Relaxed structures from a DFT study of Re on Sr's site in SrTiO3 (Pm-3m)

They can include metastable forms and reference structures, such as a clean host or a free molecule. Learned potentials proposed many of the starting structures, and made any amorphous part.

A periodic cell (O36ReSr11Ti12, charge +3, atomic moments summing to 1.9 μB), relaxed in r2SCAN with forces of up to 0.13 eV/Å left:
60
Lattice="3.9067 7.8133 3.9067 3.9067 3.9067 -7.8133 -3.9067 7.8133 -3.9067" pbc="T T T"
Ti 1.872 9.846 -9.733
O 1.99 11.746 -9.658
O 2.019 15.668 -9.653
O 0.012 9.732 -9.43
Sr 3.843 7.744 -7.854
O 2.147 9.729 -7.805
Sr -0.001 11.762 -7.842
O 1.833 13.673 -7.794
Sr 3.883 15.619 -7.816
O 3.925 5.931 -5.967
O -0.046 9.747 -6.013
Ti 5.733 9.672 -5.984
O 3.971 13.61 -6.032
Ti 2.021 5.833 -5.939
Ti 1.944 9.748 -5.866
Ti -1.916 9.802 -5.871
O 1.956 11.705 -5.868
Ti 1.895 13.65 -5.945
Ti 5.802 13.714 -5.912
O 1.987 15.653 -5.934
O 1.917 3.942 -5.763
O 1.953 7.845 -5.798
O -0.008 13.62 -5.717
O -0.023 5.916 -5.625
O 3.928 9.781 -5.624
Sr 3.969 11.711 -3.951
O 2.104 5.848 -3.881
Sr 3.861 7.761 -3.918
Sr -0.009 7.852 -3.915
O -1.696 9.839 -3.854
O 1.791 9.822 -3.882
O 6.424 10.103 -3.928
Sr 0.02 11.724 -3.942
O 2.156 13.669 -3.898
O 5.632 13.759 -3.869
Sr 3.904 15.63 -3.923
O -0.056 5.916 -2.209
O 3.983 9.773 -2.205
O -0.003 13.802 -2.203
Ti 1.857 5.87 -2.051
Ti 2.098 13.599 -2.054
O 1.972 7.805 -1.95
Ti -1.97 9.73 -2.02
Ti 1.931 9.749 -1.982
Ti 5.897 9.821 -1.952
O 1.769 3.85 -1.941
O 1.8 15.599 -1.88
O 0.057 9.771 -1.752
O 1.949 11.757 -1.834
O 0.005 1.519 -1.389
Re -0.003 15.233 -0.9
Sr 3.926 7.816 -0.208
Sr -0.037 7.823 -0.051
Sr 3.938 11.722 -0.053
O 1.72 5.821 0.001
O 2.249 9.714 0.041
O 5.627 9.735 0.046
O 1.378 14.002 -0.034
O 2.047 11.714 1.861
O 2.11 7.777 2.028

A periodic cell (O36ReSr11Ti12, charge +1), relaxed in r2SCAN with forces of up to 0.29 eV/Å left:
60
Lattice="3.9067 7.8133 3.9067 3.9067 3.9067 -7.8133 -3.9067 7.8133 -3.9067" pbc="T T T"
Ti 1.887 9.788 -9.81
Ti 1.929 13.589 -9.779
O 0.063 9.615 -9.521
O 1.658 13.649 -7.868
O 2.154 9.716 -7.796
Sr -0.012 11.656 -7.793
Sr 3.868 11.688 -7.84
O 3.911 5.657 -6.357
O 3.924 13.757 -6.125
O 0.023 9.78 -6.027
O 1.916 15.659 -6.014
Ti 1.901 5.844 -5.893
O -1.797 7.785 -5.906
Ti 1.917 9.72 -5.903
Ti 5.812 9.746 -5.892
O 2.003 11.734 -5.903
Ti 1.881 13.645 -5.893
O 2.18 3.869 -5.793
O 0.042 5.748 -5.79
O 2.015 7.802 -5.803
O 5.812 7.839 -5.748
Ti -2.013 9.693 -5.729
O 5.859 11.775 -5.665
O -0.014 13.622 -5.702
O 3.938 9.79 -5.615
O 2.086 13.714 -3.972
O 5.687 13.836 -3.977
O 2.135 5.819 -3.909
Sr -0.022 7.774 -3.926
Sr 3.831 7.811 -3.882
O -1.621 9.797 -3.875
O 1.772 9.782 -3.889
O 6.301 10.182 -3.866
Sr 0.005 11.719 -3.923
Sr 3.704 11.731 -3.934
Sr 3.85 15.612 -3.877
Re 6.794 12.145 -3.803
O 3.967 9.844 -2.184
O 0.018 13.628 -2.153
O 0.042 5.908 -2.087
O -1.766 3.904 -2.048
Ti 1.907 5.843 -2.015
O 2.011 7.814 -1.967
Ti 1.901 9.767 -1.993
O 1.848 3.852 -1.914
O -1.869 7.795 -1.881
Ti 5.81 9.725 -1.871
O 1.938 11.711 -1.938
Ti 1.872 13.698 -1.923
O 0.013 9.765 -1.707
O -0.01 1.637 -1.43
Sr 3.887 11.762 -0.058
Sr -0.022 3.926 -0.033
Sr 3.883 7.746 0.028
O 2.256 9.706 0.006
O 5.625 9.731 0.025
Sr -0.039 11.821 -0.04
O 1.886 13.66 -0.013
O 1.804 5.93 0.06
Ti 1.882 9.858 1.823

A periodic cell (O36ReSr11Ti12, charge +1, atomic moments summing to 1.9 μB), relaxed in r2SCAN with forces of up to 0.20 eV/Å left:
60
Lattice="3.9067 7.8133 3.9067 3.9067 3.9067 -7.8133 -3.9067 7.8133 -3.9067" pbc="T T T"
O 0.014 9.685 -9.62
O 2.006 11.71 -9.628
O 2.072 9.638 -7.823
Sr 0.012 11.685 -7.842
O 1.78 13.784 -7.843
Re 3.151 4.666 -7.726
O 3.957 5.779 -6.177
O 3.929 13.653 -6.057
O 0.023 9.76 -6.014
O 1.962 11.716 -5.985
Ti 1.96 9.753 -5.923
Ti 1.904 13.642 -5.891
Ti 1.918 5.885 -5.817
Ti 5.88 9.741 -5.804
Ti -1.922 9.753 -5.82
O 3.929 9.813 -5.772
O 0.028 5.807 -5.748
O 2.007 7.808 -5.721
O 0.005 13.655 -5.744
O 1.958 15.597 -5.71
O 5.975 11.724 -5.446
Sr -0.005 3.939 -3.926
O 2.114 5.688 -3.931
O -2.026 5.953 -3.915
Sr 0.003 7.795 -3.919
Sr 3.907 7.821 -3.899
O 5.922 9.498 -3.896
O -1.641 9.686 -3.901
O 1.848 9.883 -3.904
Sr 0.01 11.729 -3.924
Sr 3.813 11.692 -3.917
O 2.076 13.543 -3.922
O 5.692 13.871 -3.943
Sr 3.867 15.644 -3.916
O 5.971 11.675 -2.243
O 0.023 5.863 -2.065
O 1.976 7.799 -2.111
O 3.93 9.787 -2.073
O 0.015 13.608 -2.09
O 2.036 15.61 -2.113
Ti -2.006 5.93 -2.029
Ti 5.857 9.693 -1.964
Ti -1.886 9.759 -1.998
Ti 1.97 9.773 -2.01
Ti 1.911 13.711 -1.951
Ti 1.937 5.87 -1.937
O 1.931 3.893 -1.819
O 0.037 9.76 -1.757
O 1.976 11.691 -1.814
O 0.021 1.823 -1.543
Sr 0.034 4.005 -0.03
O 1.867 6.041 0.027
Sr -0.025 7.785 -0.04
Sr 3.95 7.76 0.024
O 2.174 9.552 0.025
O 5.704 9.904 0.015
Sr -0.005 11.759 -0.048
O 1.939 3.897 1.815
Ti 1.883 9.84 1.814
O 2.019 11.69 1.773

A periodic cell (O36ReSr11Ti12, charge +5), relaxed in r2SCAN:
60
Lattice="3.9067 7.8133 3.9067 3.9067 3.9067 -7.8133 -3.9067 7.8133 -3.9067" pbc="T T T"
O 1.895 7.8 -9.652
O 0.021 9.802 -9.506
Sr 0.041 7.82 -7.855
O 1.73 13.611 -7.86
O 2.112 9.806 -7.761
Sr 0.059 11.721 -7.801
Sr 3.886 15.696 -7.804
O 3.922 5.059 -6.674
O 2.017 15.68 -6.068
O 2.231 7.681 -5.98
O 3.879 13.593 -5.994
O -0.033 9.51 -5.937
Ti 2.023 9.789 -5.906
Ti 1.881 13.757 -5.931
Ti 1.783 5.856 -5.819
O -0.016 6.098 -5.79
Ti -1.866 9.879 -5.758
O 1.881 11.695 -5.792
O 5.684 7.821 -5.696
O 1.774 3.885 -5.558
O 3.994 9.91 -5.649
Re 7.38 12.128 -4.332
Sr 0.094 11.723 -3.979
O 5.787 13.337 -3.962
Sr -0.048 3.929 -3.852
O 2.135 5.932 -3.938
Sr 0.006 7.824 -3.87
Sr 3.877 7.824 -3.904
O 1.848 9.667 -3.904
O -1.711 9.965 -3.867
O 6.615 10.556 -3.886
Sr 3.824 11.757 -3.95
O 2.019 13.902 -3.84
O 1.794 17.322 -3.8
O 2.035 3.859 -2.06
O 3.964 9.697 -2.145
O 2.111 11.732 -2.063
O -0.01 13.379 -2.086
O 0.061 5.762 -2.034
Ti -1.992 5.94 -2.01
Ti 1.929 5.904 -2.027
Ti 2.067 9.733 -2.036
Ti -1.744 9.752 -1.962
Ti 1.848 13.532 -1.954
O -1.716 7.814 -1.943
O 1.893 7.813 -1.886
O 3.904 5.91 -1.84
O 0.038 9.91 -1.792
Ti 5.899 9.83 -1.717
O -0.065 1.995 -1.626
O 1.15 15.6 -1.197
Sr 3.881 7.773 -0.074
Sr -0.013 3.978 -0.048
O 1.863 5.808 0.018
Sr -0.008 7.8 -0.014
O 2.111 9.856 -0.023
O 1.946 13.489 0.038
Ti 1.964 5.77 1.816
Ti 1.814 9.9 1.792
O 2.262 7.867 1.896

A periodic cell (O36ReSr11Ti12, charge +2, atomic moments summing to 1 μB), relaxed in r2SCAN with forces of up to 0.15 eV/Å left:
60
Lattice="3.9067 7.8133 3.9067 3.9067 3.9067 -7.8133 -3.9067 7.8133 -3.9067" pbc="T T T"
Ti 1.868 9.848 -9.778
O 1.998 11.745 -9.651
O 1.985 15.651 -9.643
O 0.014 9.726 -9.449
Sr 3.846 7.752 -7.853
Sr -0.003 11.752 -7.852
O 2.143 9.731 -7.799
O 1.821 13.664 -7.787
Sr 3.884 15.637 -7.831
O 3.917 5.929 -5.962
O -0.044 9.756 -6.015
O 3.969 13.623 -6.04
Ti 2.007 5.835 -5.937
Ti 1.95 9.749 -5.88
Ti -1.927 9.799 -5.882
O 1.963 11.708 -5.855
Ti 1.898 13.656 -5.933
O 1.989 15.651 -5.933
O 1.908 3.942 -5.761
O 1.947 7.841 -5.794
O -0.007 13.623 -5.705
O -0.023 5.911 -5.625
O 3.925 9.776 -5.628
Sr 3.96 11.714 -3.952
O 2.11 5.848 -3.875
Sr -0.016 7.85 -3.922
Sr 3.859 7.762 -3.913
O 1.785 9.809 -3.878
O 6.367 10.082 -3.94
Sr 0.021 11.722 -3.938
O 2.155 13.675 -3.898
O 5.62 13.762 -3.869
Sr 3.894 15.635 -3.924
O -1.691 9.837 -3.847
O -0.047 5.919 -2.202
O 3.984 9.765 -2.215
O -0.001 13.702 -2.176
O -1.857 3.907 -2.046
Ti 1.865 5.87 -2.035
Ti -1.981 9.734 -2.018
Ti 1.935 9.75 -1.978
Ti 5.895 9.824 -1.995
Ti 2.072 13.604 -2.029
O 1.778 3.859 -1.938
O 1.976 7.803 -1.933
O 1.824 15.612 -1.906
O 1.982 11.742 -1.849
O 0.058 9.777 -1.739
O 0.004 1.591 -1.405
Re -0.003 15.27 -0.918
Sr 3.93 7.801 -0.14
Sr 3.941 11.725 -0.051
O 1.723 5.814 0.005
Sr -0.035 7.817 -0.045
O 2.257 9.729 0.035
O 5.633 9.749 0.04
O 1.448 13.973 -0.041
Ti 1.853 5.769 1.853
Ti 1.906 9.804 1.901
O 2.084 7.789 1.998

A periodic cell (O36ReSr11Ti12, charge +2, atomic moments summing to 2.9 μB), relaxed in r2SCAN:
60
Lattice="3.9067 7.8133 3.9067 3.9067 3.9067 -7.8133 -3.9067 7.8133 -3.9067" pbc="T T T"
O 0.02 9.679 -9.62
O 2.004 11.706 -9.642
O 1.765 13.777 -7.854
O 2.074 9.651 -7.815
Sr 0.02 11.686 -7.84
O 3.919 5.719 -6.263
O 0.026 9.757 -6.013
O 1.959 11.718 -5.982
O 3.928 13.652 -6.033
Ti 1.968 9.795 -5.918
Ti 1.884 13.66 -5.869
Ti 5.858 9.715 -5.786
Ti -1.892 9.771 -5.814
O 3.927 9.822 -5.767
O 0.05 5.801 -5.737
Ti 1.884 5.932 -5.716
O 2.018 7.788 -5.741
O 0.006 13.656 -5.734
O 1.952 15.612 -5.735
O 6.005 11.719 -5.483
O 1.808 2.106 -3.914
Sr -0.029 3.938 -3.904
O 2.133 5.682 -3.928
Sr -0.022 7.82 -3.889
Sr 3.907 7.842 -3.866
O 5.928 9.51 -3.907
O -1.667 9.693 -3.912
O 1.847 9.867 -3.913
Sr 0.01 11.728 -3.912
Sr 3.831 11.713 -3.903
Re 7.138 12.402 -3.918
O 2.08 13.561 -3.92
O 5.768 13.758 -3.918
Sr 3.882 15.634 -3.914
O 6.031 11.711 -2.33
O 0.025 5.869 -2.066
O 1.979 7.801 -2.101
O 3.936 9.815 -2.072
O 0.009 13.611 -2.085
O 2.04 15.605 -2.104
Ti -2.011 5.929 -2.019
Ti -1.9 9.755 -1.984
Ti 1.973 9.787 -2.018
Ti 1.92 5.882 -1.878
Ti 5.866 9.716 -1.946
Ti 1.882 13.718 -1.943
O 1.922 3.889 -1.829
O 0.017 9.762 -1.787
O 1.966 11.694 -1.839
O 0.023 1.789 -1.585
Sr 0.015 3.98 -0.02
O 1.86 6.034 0.024
Sr -0.035 7.797 -0.036
Sr 3.944 7.783 0.032
O 2.152 9.58 0.014
Sr -0.009 11.753 -0.04
O 1.877 13.746 -0.005
O 1.912 3.891 1.817
Ti 1.865 9.841 1.797
O 2.026 11.677 1.828

A periodic cell (O36ReSr11Ti12, charge +4, atomic moments summing to 1 μB), relaxed in r2SCAN with forces of up to 0.10 eV/Å left:
60
Lattice="3.9067 7.8133 3.9067 3.9067 3.9067 -7.8133 -3.9067 7.8133 -3.9067" pbc="T T T"
O 1.901 7.8 -9.633
O 0.033 9.817 -9.521
O 1.696 13.606 -7.861
O 2.108 9.805 -7.753
Sr 0.032 11.71 -7.793
Sr 3.889 15.737 -7.801
O 3.932 5.022 -6.732
O 2.02 15.677 -6.063
O 2.248 7.687 -5.966
O 3.879 13.6 -6.025
Ti 5.722 13.806 -5.989
O -0.024 9.495 -5.939
Ti 2.022 9.779 -5.901
Ti 1.882 13.748 -5.941
Ti 1.764 5.862 -5.849
O -0.026 6.122 -5.767
Ti -1.872 9.833 -5.783
O 1.874 11.699 -5.793
O 5.668 7.812 -5.692
O 3.977 9.907 -5.654
O 1.782 3.907 -5.565
Sr 0.084 11.728 -3.979
Sr 3.926 15.646 -3.959
Sr -0.031 3.935 -3.85
O 2.127 5.929 -3.922
Sr 0.005 7.823 -3.868
Sr 3.867 7.824 -3.89
O 1.836 9.681 -3.89
O -1.691 9.942 -3.859
O 6.462 10.412 -3.937
Sr 3.825 11.734 -3.936
O 5.702 13.356 -3.928
O 2.034 13.892 -3.849
O 1.822 17.369 -3.834
O 3.963 9.702 -2.144
O -0.004 13.354 -2.105
O 2.031 3.844 -2.03
O 0.061 5.76 -2.012
Ti -1.98 5.945 -2.007
Ti 1.936 5.907 -2.004
Ti -1.739 9.752 -1.964
Ti 2.062 9.768 -2.013
O 2.117 11.742 -2.033
Ti 1.838 13.592 -1.955
O -1.7 7.82 -1.924
O 1.893 7.823 -1.878
O 3.904 5.915 -1.827
O 0.039 9.923 -1.756
Ti 5.916 9.862 -1.815
O -0.042 1.983 -1.613
O 1.233 15.56 -1.362
Sr 3.907 7.796 -0.068
Sr 0.014 3.981 -0.038
O 1.867 5.829 0.048
Sr 0.013 7.784 -0.002
O 2.134 9.859 0
O 1.95 13.492 0.059
Ti 1.973 5.774 1.887
O 2.265 7.88 1.894
Re 3.489 8.2 3.437

A periodic cell (O36ReSr11Ti12, charge +5), relaxed in r2SCAN with forces of up to 0.11 eV/Å left:
60
Lattice="3.9067 7.8133 3.9067 3.9067 3.9067 -7.8133 -3.9067 7.8133 -3.9067" pbc="T T T"
Ti 1.976 13.758 -9.716
O 1.838 7.783 -9.616
O 1.693 9.888 -7.869
Sr 3.956 7.742 -7.762
O -1.806 9.681 -7.811
Sr 0.006 11.75 -7.805
Sr 3.873 11.695 -7.817
O 2.113 13.579 -7.832
Sr 3.87 15.683 -7.828
O 3.905 17.896 -6.451
O 1.904 7.729 -6.089
O 3.883 9.696 -6.071
O 5.696 11.729 -6.013
Ti -1.962 9.831 -5.938
Ti 1.933 9.754 -5.896
O 2.033 15.646 -5.914
Ti 5.785 9.847 -5.809
O 1.947 11.684 -5.805
Ti 2.016 13.704 -5.843
O 1.819 3.914 -5.718
O -0.061 9.692 -5.706
Ti 2.013 5.839 -5.634
O 3.88 5.954 -5.642
O -2.138 7.777 -5.578
O 3.912 13.654 -5.563
Sr 0.046 11.686 -3.971
O -1.754 5.886 -3.9
O 1.786 5.91 -3.855
Re -3.168 7.524 -3.901
Sr 0.093 7.815 -3.915
Sr 3.911 7.802 -3.854
O -2.316 9.433 -3.909
O 2.067 9.656 -3.938
O 5.515 9.744 -3.925
Sr 3.868 11.666 -3.941
O 7.07 12.275 -3.898
O 1.716 13.759 -3.859
Sr 3.87 15.639 -3.892
O -2.145 7.771 -2.243
O -0.056 9.657 -2.16
O 3.894 13.662 -2.189
O 3.91 5.855 -2.091
Ti 1.926 9.71 -2.031
Ti 5.785 9.838 -2.041
O -1.839 11.71 -2.016
O 1.82 11.722 -2.009
Ti 2.051 13.557 -2.032
O 1.949 3.87 -1.868
Ti -1.859 5.724 -1.87
O 1.945 7.802 -1.866
Ti 2.044 5.876 -1.807
O 3.853 9.769 -1.806
O -0.025 5.833 -1.741
O 0.008 14.006 -1.349
Sr 3.931 7.839 -0.004
O 1.702 9.864 -0.041
Sr 3.914 11.72 -0.009
O 2.219 5.83 0.056
Ti 1.943 9.716 1.718
O 3.817 9.855 1.729

A periodic cell (O36ReSr11Ti12, charge +4, atomic moments summing to 1 μB), relaxed in r2SCAN:
60
Lattice="3.9067 7.8133 3.9067 3.9067 3.9067 -7.8133 -3.9067 7.8133 -3.9067" pbc="T T T"
O 1.47 11.731 -10.001
Ti 1.868 13.786 -9.821
Ti 2.012 9.638 -9.696
O 2.098 9.793 -7.863
O 1.845 13.588 -7.872
Sr -0.013 11.748 -7.848
Re 3.903 18.987 -7.303
O 2.407 3.909 -6.092
O 3.884 13.838 -6.062
O -1.78 7.858 -5.994
O 0.006 9.958 -6.039
O 5.658 11.744 -5.993
O 1.805 15.633 -5.975
Ti 1.946 5.967 -5.947
O 3.891 6.165 -5.939
O 1.787 7.852 -5.882
O 2.097 11.729 -5.885
Ti 1.862 13.616 -5.947
Ti 5.643 13.625 -5.894
Ti -1.758 9.78 -5.84
Ti 2.063 9.791 -5.808
O -0.038 13.512 -5.809
O 3.908 17.444 -5.758
O 3.93 9.653 -5.699
O 2.023 5.79 -3.967
Sr -0.02 7.854 -3.95
O 2.09 13.683 -3.983
O 5.673 13.795 -3.975
Sr 3.84 7.795 -3.921
O 1.824 9.79 -3.931
O -1.77 9.893 -3.944
O 6.342 9.966 -3.948
Sr 0.032 11.73 -3.915
Sr 3.913 11.743 -3.93
Sr 3.888 15.632 -3.928
O -0.006 13.752 -2.308
O -0.082 6.079 -2.181
O 3.958 9.929 -2.192
Ti 1.899 5.845 -2.056
Ti 1.93 13.721 -2.1
O -1.713 3.886 -2.04
O 1.632 3.856 -2.011
O 2.066 7.798 -2
Ti 5.757 9.668 -1.884
Ti 1.892 9.779 -1.947
O 1.844 11.743 -1.93
O -1.834 11.762 -1.909
O 3.9 13.542 -1.865
O -0.001 9.624 -1.847
O 1.766 5.835 -0.061
Sr -0.015 7.803 -0.063
Sr 3.86 7.769 -0.097
Sr -0.031 11.701 -0.084
Sr 3.881 11.746 -0.091
Sr 0.025 3.924 0.009
O 2.211 9.759 0.005
O 5.626 9.796 -0.03
O 1.464 13.869 -0.049
Ti 2.021 5.909 1.81
O 3.902 8.485 3.227

A periodic cell (O36ReSr11Ti12, charge +2, atomic moments summing to 2.9 μB), relaxed in r2SCAN with forces of up to 0.25 eV/Å left:
60
Lattice="3.9067 7.8133 3.9067 3.9067 3.9067 -7.8133 -3.9067 7.8133 -3.9067" pbc="T T T"
Ti 1.919 13.64 -9.793
O 1.793 7.834 -9.591
O -1.807 9.609 -7.772
O 1.74 9.891 -7.834
Sr 0.001 11.741 -7.791
Sr 3.884 11.733 -7.83
Sr 3.921 15.565 -7.793
O 2.133 13.612 -7.739
O 3.955 18.021 -6.389
O 0.031 6.026 -6.007
O 2.087 7.798 -6.043
O 3.907 9.898 -5.989
O 2.169 15.719 -5.96
Ti 2.031 5.779 -5.866
Ti 1.867 9.712 -5.922
Ti 5.753 9.668 -5.95
Ti 1.939 13.658 -5.881
Ti -2.034 9.776 -5.791
O 5.783 7.856 -5.654
O -0.031 9.565 -5.735
O 1.851 11.737 -5.729
O 3.959 5.828 -5.602
O 3.996 13.527 -5.642
O 1.854 3.933 -5.539
Sr 0.011 3.914 -3.897
O -1.643 5.74 -3.868
O 1.867 6.017 -3.873
Sr -0.008 7.806 -3.892
Sr 3.876 7.797 -3.893
O 2.039 9.668 -3.905
O 5.758 10.16 -3.909
Sr 0.017 11.699 -3.93
Sr 3.816 11.722 -3.893
Sr 3.896 15.619 -3.912
O -1.981 10.015 -3.837
O 6.312 13.151 -3.846
O 1.83 13.867 -3.807
O 0.027 2.258 -2.054
O 2.121 3.932 -2.029
Ti 1.93 5.843 -1.987
Ti -1.961 5.943 -2.026
O 3.957 6.016 -2.024
O -1.717 7.859 -1.961
Ti 1.905 9.731 -1.996
O 0.043 9.904 -1.999
O 2.034 11.767 -2.01
O 3.959 9.707 -1.898
Ti 5.828 9.795 -1.903
Ti 2.009 13.647 -1.92
O 0.032 5.774 -1.774
O 1.889 7.841 -1.822
O 0.001 13.585 -1.569
O 1.431 15.676 -1.489
Sr 3.921 7.832 -0.067
Sr -0.028 3.883 -0.03
O 2.121 5.757 0.041
O 1.9 9.838 0.057
O 2.336 7.809 1.866
Ti 1.968 9.82 1.923
Re 3.482 7.387 3.48

A periodic cell (O36ReSr11Ti12, charge +5), relaxed in r2SCAN:
60
Lattice="3.9067 7.8133 3.9067 3.9067 3.9067 -7.8133 -3.9067 7.8133 -3.9067" pbc="T T T"
O 1.37 11.742 -10.007
Ti 1.863 13.833 -9.816
Ti 2.013 9.594 -9.658
O 2.111 9.784 -7.855
O 1.855 13.582 -7.879
Sr -0.019 11.748 -7.807
Re 3.908 18.951 -7.269
O 2.496 3.909 -6.098
O 3.888 13.825 -6.052
O -1.802 7.851 -5.981
O 0 9.944 -6.02
O 5.679 11.74 -5.993
Ti 1.857 13.612 -5.958
O 1.803 15.626 -5.978
Ti 1.949 6.007 -5.943
O 3.888 6.194 -5.922
O 1.783 7.862 -5.88
O 2.083 11.728 -5.894
Ti 5.647 13.618 -5.891
Ti -1.764 9.776 -5.829
Ti 2.077 9.803 -5.797
O -0.044 13.519 -5.818
O 3.939 9.664 -5.694
O 3.914 17.407 -5.735
O 2.014 5.782 -3.978
Sr -0.004 7.878 -3.962
O 6.43 9.981 -3.96
O 2.093 13.682 -3.995
O 5.693 13.784 -3.972
Sr 3.838 7.812 -3.914
O 1.842 9.8 -3.929
O -1.797 9.89 -3.934
Sr 0.03 11.725 -3.926
Sr 3.903 11.756 -3.938
Sr 3.886 15.617 -3.905
O -0.012 13.741 -2.342
O -0.116 6.1 -2.213
O 3.996 9.95 -2.201
Ti 1.894 5.853 -2.075
Ti 1.927 13.717 -2.138
O -1.696 3.872 -2.031
O 1.639 3.861 -2.017
O 2.061 7.802 -2.01
O -0.004 9.632 -1.862
Ti 1.889 9.785 -1.947
O 1.846 11.749 -1.922
O -1.829 11.775 -1.898
O 3.895 13.555 -1.88
Ti 5.769 9.634 -1.843
O 1.744 5.84 -0.077
Sr -0.012 7.812 -0.074
Sr 3.848 7.769 -0.101
Sr -0.022 11.667 -0.084
Sr 3.883 11.749 -0.101
O 1.38 13.88 -0.06
Sr 0.033 3.913 0.004
O 2.203 9.76 0
O 5.622 9.784 -0.019
Ti 2.019 5.92 1.763
O 3.901 8.449 3.258

A periodic cell (O36ReSr11Ti12, charge +2, atomic moments summing to 2.8 μB), relaxed in r2SCAN with forces of up to 0.17 eV/Å left:
60
Lattice="3.9067 7.8133 3.9067 3.9067 3.9067 -7.8133 -3.9067 7.8133 -3.9067" pbc="T T T"
Ti 1.871 9.85 -9.777
O 2.02 11.748 -9.637
O 0.01 9.759 -9.454
Sr 3.84 7.767 -7.843
O 2.128 9.735 -7.794
Sr -0.013 11.749 -7.838
O 1.835 13.67 -7.79
O 3.913 5.901 -5.954
O -0.053 9.706 -6.003
O 3.982 13.575 -6.026
Ti 2.01 5.828 -5.944
Ti 1.917 9.744 -5.888
Ti -1.975 9.812 -5.869
O 1.924 11.709 -5.858
Ti 1.914 13.65 -5.945
O 2.021 15.65 -5.921
O 1.871 3.948 -5.751
O 1.986 7.844 -5.8
O 5.837 7.827 -5.735
O 3.934 9.824 -5.65
O -0.001 13.652 -5.72
O -0.03 5.965 -5.633
Sr 0.015 11.714 -3.956
Sr 3.965 11.702 -3.951
Sr 0.032 3.927 -3.947
O 2.098 5.858 -3.877
Sr 3.856 7.766 -3.924
Sr -0.013 7.85 -3.912
O -1.687 9.824 -3.85
O 1.796 9.807 -3.879
O 6.318 10.099 -3.916
O 2.146 13.669 -3.899
O 5.611 13.754 -3.871
Sr 3.897 15.639 -3.939
O -0.041 5.903 -2.175
O 3.981 9.728 -2.202
O 0.005 13.572 -2.106
Ti 2.078 13.591 -2.05
Ti 1.875 5.874 -2.039
Ti -1.986 9.722 -2.022
Ti 1.933 9.752 -1.981
Ti 5.884 9.819 -1.984
O 1.713 15.604 -1.955
O 1.824 3.873 -1.939
O 1.952 7.808 -1.928
O 2.042 11.737 -1.856
O 0.057 9.809 -1.747
O 0.006 1.706 -1.401
Re -0.002 15.218 -0.904
Sr 3.928 7.815 -0.187
O 1.756 5.81 0.008
Sr -0.031 7.815 -0.041
O 2.251 9.741 0.033
O 5.629 9.761 0.044
Sr -0.021 11.727 -0.022
O 1.501 13.99 -0.012
Ti 1.847 5.751 1.847
O 2.203 7.785 1.948
Ti 1.939 9.817 1.907
O 2.019 11.731 1.863
